Calculated properties

Within DFT-PBEsol, the (110) surface of Cr3Ge (Pm-3n) (no spin) is found to have a surface energy of 3.10 J/m2.
the Os₂Sn₃(112) surface (P4̄c2) was studied in DFT (r2SCAN) (remark: may be polar), where its surface energy equals 1.51 J/m2.
the BaFe₄Mn₂O₁₁(023) surface (Cc) was studied in r²SCAN+U (remark: may be polar), where its surface energy equals 1.35 J/m2.
CoCs₂O₃ (Cmce) was studied in the RPA on the spins' coupling (on r²SCAN+U's orbitals), where its FM stabilisation energy in the random-phase approximation (RPA) equals -227 meV per magnetic atom and its RPA superexchange coupling across one anion equals -113.7 meV.
Within DFT (LDA), CuMg₃Rh₂ (Cmmm) (compare: elements) is found to have a LDA equilibrium volume of 14.12 Å³/atom and a formation energy in the local density approximation of -0.369 eV per atom.
Within r²SCAN+rVV10, the Se₄Sn₃(010) surface (Cmmm) is found to have a work function φ of 4.40 eV.
Within DFT-PBEsol, GaSbTi₆ (Pm3̄) is found to have a resistivity ρ at 300 K of 100.3 μΩ cm.
Within PBEsol+DMFT at 600 K with a fixed double counting, paramagnetic, Y4Pd3Pb4 (R3) (double counting: fixed, kelvin: 600) is found to have a DMFT spectral gap in the paramagnetic state of 0.0 eV, an effective mass enhancement from dynamical mean-field theory of 1.00, an electronic specific heat coefficient γ per formula unit from dynamical mean-field theory of 12.7 mJ/(mol K²), a largest dynamically screened local magnetic moment along a single axis in the paramagnetic phase (DMFT) of 0.00 Bohr magnetons and a largest single-axis instantaneous local moment from dynamical mean-field theory of 0.72 Bohr magnetons.
the SZr₃(101) surface (P4₂/n) was studied in DFT (r2SCAN), where its work function φ equals 3.32 eV.
Within DFT (r2SCAN), Co₂Sn (Cmcm) (remark: the magnetic order is undecided) is found to have a magnetic moment of 0.90 μB per atom. Measurements on Co2Sn (P63/mmc) find a saturation moment per atom of 0.2667 μB (polycrystal, 10 K, magnetometry).
Within r²SCAN+U, Co₂O₈SrV₂ (I4₁cd) is found to have a volume of 12.2 Å³/atom.
the NaCl-type IK(311) surface was studied in DFT (r2SCAN), where its surface energy equals 0.21 J/m2. As measured, IK (Fm-3m) has a surface energy of 0.139 J/m² ((001) face, extrapolated to 0 K, cleavage or contact angle).